Computed values

Crystal  Symmetry  System  Method  Remark  Result  lab value
rhombohedral CoCuOSe  R3m  -  vdW-DF-C09  -  formation energy -0.3 eV per atom  -
trigonal Mo2S5Se3W2  P3m1  -  rVV10  without LO-TO splitting  highest zone-center phonon 420 cm⁻¹  -
Ga2AlB3As6  P3m1  -  PBE+D3(BJ)  -  density of states within about 0.4 eV of the Fermi level 0.401 states/eV per atom  -
tetragonal aluminum tantalate  I-4m2  -3% biaxial strain in the (001) plane  GW (G0W0 from PBE)  -  theoretical band gap 4.0 eV  -
monoclinic Al2AsGa2P3  Pm  at 1.5 GPa  PBEsol  -  theoretical band gap 1.1 eV  -
Cs2Tl2I3Cl3  R3m  +0.5% biaxial strain in the (0001) plane  SevenNet-l3i5 (machine-learned potential)  -  volume 43 Å³ per atom  -
monoclinic CoIr7Zr4  C2/m  -  PET-OMat-S (machine-learned potential)  -  shear modulus (Hill average) 99.89 GPa; Young's modulus (Hill average) 261.9 GPa  -
monoclinic Al2As4In3Sb  Cm  -  PBEsol  -  volume 27 Å³ per atom  -
Hf5SiN8  R-3m  -  r²SCAN  -  electron effective mass 0.37 electron masses  -
hexagonal Ge2TiZr  P-6m2  started as P-6m2  r²SCAN  -  volume 19 Å³ per atom  -
cubic AlCoMnSi  F-43m  +0.75% uniaxial strain along [111]  PBE  doubtful  density of states within about 0.2 eV of the Fermi level 0.743 states/eV per atom  -
sphalerite-type cadmium telluride  -  -3% uniaxial strain along [111]  PBE  without LO-TO splitting  highest zone-center phonon 135 cm⁻¹  unstrained CdTe (F-43m): highest zone-centre phonon = 141 cm⁻¹ (Raman scattering)
wurtzite cadmium oxide  -  -  B3LYP  -  theoretical smallest direct gap 1.461 eV  CdO (cubic, Fm-3m): smallest direct gap = 2.27 eV
InGa3As4  P-43m  -  RPBE  doubtful  Vickers hardness (empirical estimate) 4.193 GPa; longitudinal speed of sound in a polycrystal 4.216 km/s; transverse speed of sound in a polycrystal 2.362 km/s; elastic Debye temperature 264.2 K  -
gamma′-CFe4  -  spins alternating (111) planes  LDA  -  density of states within about 0.4 eV of the Fermi level 1.590 states/eV per atom; largest spin moment on one atom 2.974 μB  -
rhombohedral Al2PSb  R3m  -  MACE-MPA-0+D3(BJ) (machine-learned potential)  -  formation energy -0.3 eV per atom  -